Simulation summary

Formula; Symmetry; Case; Theory; Result; experiment
SnGe2O6; C2; +1% biaxial strain in the (010) plane; PBE; calculated minimum vertical band gap 2.591 eV; -
ReHfS2Se2; P3m1; on the lattice of MoReS2Se2; PBE+D3(BJ); Fermi-level density of states 0.818 states/eV per atom; -
MoWP3As; Cm; -; PET-MAD-S 1.6 (machine-learned potential); lowest Γ-point phonon frequency excluding acoustic modes (imaginary reported as negative) 151.0 cm-1; -
WSSe; P-3m1; +2.4% uniaxial strain along [1-100], other dimensions held; PBE0; calculated bandgap 1.9 eV; WSSe (P3m1): optical gap = 1.9 eV (film, 1 layer, 0 K, photoluminescence)
Ge2CO2; I-4m2; -; PBE+D3(BJ); "lowest Γ-point phonon frequency excluding acoustic modes (imaginary reported as negative) 161.5 cm-1; average ε∞ 5.024; orientationally averaged refractive index in the long-wavelength limit 2.241"; -
Sb4S3Te3; C2/m; -; r²SCAN+D4; heat of formation -0.2 eV atom⁻¹; -
PbTiSr2O6; P4/mmm; -; PBEsol; "mass density 6.480 g cm⁻³; mean distance to the closest neighbouring atom 2.140 angstrom; a 4.078 angstrom; unit cell dimension c 8.109 angstrom; average distance from the Pb site to its 6 nearest neighbors 2.082 angstrom"; -
Ge5Sn; P2/m; +2.4% biaxial strain in the (001) plane, other dimensions held; SevenNet-l3i5 (machine-learned potential); "strain-induced change in total energy 10.71 meV per atom; average of the two in-plane principal stresses (tension taken as positive) 2.665 GPa"; -